Formula  Space group  System  Functional  Remark  Result  measured
ordered SnSSe0.5Te0.5  P3m1  cell parameters taken from Mo2S2SeTe  r²SCAN+rVV10  without LO-TO splitting  top optical phonon 389 cm-1  -
AlCo3  P-3m1  -  SevenNet-0 (machine-learned potential)  -  energy of formation -0.10 eV/atom  -
PtZrSn2S4Se4  -  two-dimensional crystal, uniaxial ΔL/L0 = +3% along the in-plane direction orthogonal to a shortest lattice vector  optB86b-vdW  -  ionization energy 6.07 eV  -
Al2Ga4P5As  Cm  ε_biax = +2% in the (001) plane  HSE06@PBE  -  calculated band gap 1.87 eV  -
CuTa  Pm-3m  -  LAK  -  volume 15.5 Å³/atom  -
ordered W0.6Mo0.4  Fmmm  ε_biax = +1% in the (001) plane  DFT-PBEsol  -  lattice constant a 3.177 Å; lattice constant b 4.493 Å; lattice constant c 22.08 Å; density 15.66 g/cm³; mean distance to the nearest neighbour 2.716 Å; shortest distance from W to its first shell of neighbours 2.717 Å  -
Ag2GeS3  Cc  -  DFT (LDA)  -  volume 20.8 Å³/atom  Ag2GeS3 (Cmc21): volume 22.06 Å³/atom (diffraction)
Cd3SeTe2  Imm2  -  r²SCAN+rVV10  -  mean electron mass 0.09 m_e  -
Mn2Ag14O9  P3  -  PBE+U  -  net moment 0.00 μB/atom  -
ReV2NbZr2  C2/m  ε_biax = -3% in the (010) plane  DFT-PBE  -  density of states within about 0.2 eV of the Fermi level 1.087 states/eV per atom; energy relative to the unstrained cell 25.59 meV/atom; mean in-plane stress, positive in tension -8.126 GPa  -
ordered Ge0.6Si0.4  R3m  -  DFT-PBEsol  -  volume 21.6 Å³/atom  -
SnSi5  P3m1  -  PET-MAD-S 1.6 (machine-learned potential)  -  volume 22.4 Å³/atom  -
InSc2N3  C2/m  ε_[001] = +0.75%, uniaxial  PET-OMat-S (machine-learned potential)  -  energy relative to the unstrained cell 0.607 meV/atom; uniaxial stress, positive in tension 2.134 GPa  -
B3 AlAs  -  ε_biax = +2.25% in the (001) plane  HSE06@PBE  -  calculated smallest direct gap 2.429 eV  unstrained AlAs (F-43m): smallest direct gap 3.1 eV
HfZr2TiO8  Pm  +3.6% uniaxial strain along [100]  DFT-PBE  -  volume 20.3 Å³/atom  -
ordered Ba0.5Ca0.5FCl  P4mm  ε_[001] = -1.6%, uniaxial  DFT (LDA)  -  lowest optical phonon at the zone centre (negative if imaginary) 102.8 cm⁻¹; mean electronic relative permittivity 3.233; long-wavelength refractive index (mean over directions) 1.798; birefringence (extraordinary less ordinary index) -0.017  -